DFT results

Experimentally, FeGa3 (P42/mnm) has a formation enthalpy of -99.2 kJ/mol (powder, 298 K, direct synthesis calorimetry). According to BEEF-vdW, FeGa3 (P42/mnm) has a formation energy of -0.17 eV/atom.

Measurements on PtAs2 (Pa-3) find a formation enthalpy of -176 kJ/mol (give or take 0.051, at 298 K, from decomposition pressures by torsion effusion). According to B3LYP, pyrite-type PtAs2 has a formation energy of -0.52 eV/atom.

At the HSE06 level, Rb3Nb2AsSe11 (Cc) shows a formation energy of -0.85 eV/atom.

At the BEEF-vdW level, CsDyCdSe3 (Cmcm) shows a formation energy of -1.39 eV/atom.